Calculated properties

| compound | space group | system | functional | remark | result | experiment |
|---|---|---|---|---|---|---|
| tetragonal Pb5Sn3 | P4/mmm, tetragonal | - | rev-vdW-DF2 | doubtful | N(E) within ~0.2 eV of EF 0.444 states/eV per atom | - |
| BeFe2Si | P4/mmm | - | DFT-PBEsol | doubtful: differences from other cells or methods may come from unequal k-meshes, smearings or other settings | modulus of rigidity (Hill average) 133.6 GPa; aggregate Young's modulus Y (VRH) 336.5 GPa; stiffness matrix element C11 359.3 GPa; stiffness matrix element C12 167.6 GPa; stiffness matrix element C13 165.9 GPa; stiffness matrix element C33 382.9 GPa | - |
| FeNi6Ge | P4/mmm | -0.8% uniaxial strain along [001] | SCAN | - | N(E) within ~0.2 eV of EF 0.558 states/eV per atom; degree of spin polarisation around EF -51.90 %; highest spin magnetic moment among all atomic sites 3.204 μB | - |
| FeCo3Ag | Cmcm | on the lattice of FePd3Ag | DFT-PBEsol | - | magnetization M 1.61 μB per atom | - |
| monoclinic MgCdZn2O4 | Pm, monoclinic | biaxially strained by -1% in the (010) plane | DFT-PBEsol | - | longest Mg–X distance (X = first-shell neighbor) 1.990 Å; out-of-plane strain ε⊥ for the (010) orientation 1.196 % | - |
| C8H18N2O4 | C2/m | at 1 GPa | r2SCAN+D3(BJ) | - | computed direct band gap 5.444 eV | - |
| In3GaAs3Sb | Amm2 | - | MACE-MPA-0 (machine-learned potential) | - | ΘD (elastic) 212.9 K | - |
| tetragonal Ti2MnIn | P4/mmm, tetragonal | at p = 4 GPa | MS-B86bl | - | N(E) within ~0.2 eV of EF 0.397 states/eV per atom; Fermi-surface average of vF 2.646 10⁵ m/s | - |
| monoclinic LaAg5Te4 | C2/m, monoclinic | - | DFT (r2SCAN) | - | formation energy per atom -0.50 eV per atom | - |
| trigonal CsLiZrF6 | P312, trigonal | biaxially strained by -1.5% in the (0001) plane | DSH | - | computed direct band gap 13.00 eV | - |
| monoclinic Ba2Ag2HfSe4S | Cm, monoclinic | - | DFT-PBEsol | - | formation energy per atom -1.28 eV per atom | - |
| D024 TiPt3 | - | biaxially strained by +0.5% in the (10-10) plane | DFT-PBEsol | - | volume per atom 14.9 Å³ per atom | unstrained TiPt3 (P-3m1): volume = 14.61 Å³/atom (diffraction) |
| N-niobium pentoxide | - | - | hybrid DFT (HSE06) | - | a-axis lattice constant 28.65 Å; lattice parameter b 3.785 Å; c 17.66 Å; density 4.507 g/cc; average nearest-neighbor distance 1.847 Å; conventional unit cell angle β 125.1 ° | Nb2O5 (phase not stated): density = 4.47 g/cm³ |
| monoclinic As2TeSeBr2 | Pm, monoclinic | - | rev-vdW-DF2 | doubtful | average electron effective mass 0.23 m_e | - |
| cubic Cs2SiH6 | Fm-3m, cubic | +2% strain along [001], no Poisson relaxation | DFT (r2SCAN) | - | computed direct band gap 3.105 eV | - |
| Ru2AgCu5 | P3m1 | -1.5% uniaxial strain along [0001] | DFT-PBEsol | - | N(E) within ~0.2 eV of EF 0.808 states/eV per atom; strain energy 2.278 meV/atom; uniaxial normal stress (compression negative) -3.729 GPa | - |
| mu-Nb7Co6 | - | - | DFT (LDA) | - | N(E) within ~0.4 eV of EF 1.101 states/eV per atom | - |
| rhombohedral Nb6Cu7 | R-3m, rhombohedral | - | DFT-PBEsol | without LO-TO splitting | maximum zone-center phonon frequency (no LO-TO splitting) 316 cm^-1 | - |
| tetragonal Pb3CdSe4 | P4/mmm, tetragonal | ordered, space group P4/mmm | hybrid DFT (HSE06) | - | computed band gap 0.38 eV | - |
| cubic Mn3Si (trimanganese silicide) | Pm-3n, cubic | - | DFT (LDA) | - | magnetization M 0.33 μB per atom | - |
| orthorhombic UAu2 | Cmmm, orthorhombic | - | DFT-PBEsol | - | volume per atom 19.5 Å³ per atom | UAu2 (P-3m1): volume = 20.30 Å³/atom (diffraction) |
| SO2 | Fm-3m | - | DFT (LDA) | doubtful: it includes the strain energy of another functional's geometry | total-energy difference E − E_Aea2 1261 meV/atom | - |
| monoclinic Ga2Sc3N5 | C2/m, monoclinic | - | hybrid DFT (HSE06) | - | computed direct band gap 2.652 eV | - |
| Mg3Cd2Zn3O8 | Cm | at 12 GPa | DFT (r2SCAN) | - | computed direct band gap 1.037 eV | - |
| rhombohedral Hg4ZnS4Se | R3m, rhombohedral | - | Stillinger-Weber (force field) | - | lowest optical-branch frequency at the BZ center (negative for an imaginary mode) 32.43 cm^-1 | - |
| cubic Cs2LiInCl6 | Fm-3m, cubic | - | DFT-PBEsol | - | bulk modulus K 25 GPa | - |
| tetragonal Ca5Al4Sn | P4/mmm, tetragonal | - | r2SCAN+SOC | doubtful: it includes the strain energy of another functional's geometry | formation energy per atom -0.30 eV per atom | - |
| tetragonal Au7Cu | I4/mmm, tetragonal | - | EAM (force field) | - | lowest optical-branch frequency at the BZ center (negative for an imaginary mode) 58.13 cm^-1 | - |
| FePdNi | I4mm | - | AM05+SOC | - | N(E) within ~0.2 eV of EF 0.819 states/eV per atom; highest spin magnetic moment among all atomic sites 2.825 μB; magnitude of the largest atomic orbital magnetic moment 0.053 μB | - |
| BaCu2P2 | I4/mmm | +3.6% biaxial strain in the (100) plane | v2-sregTM | - | N(E) within ~0.2 eV of EF 0.540 states/eV per atom | - |
| monoclinic NaBe2Zn2P3 | C2/m, monoclinic | R-3m chemical order, 67% hetero-pairs | HLE16 | - | optical transition energy (median) 4.993 eV | - |
| tetragonal Sc4AsTe2Se | I4/mmm, tetragonal | - | DFT (r2SCAN) | - | density 5.234 g/cc; average nearest-neighbor distance 2.756 Å; a-axis lattice constant 5.667 Å; c 11.64 Å; As-site bond length averaged over the 6 nearest neighbours 2.761 Å | - |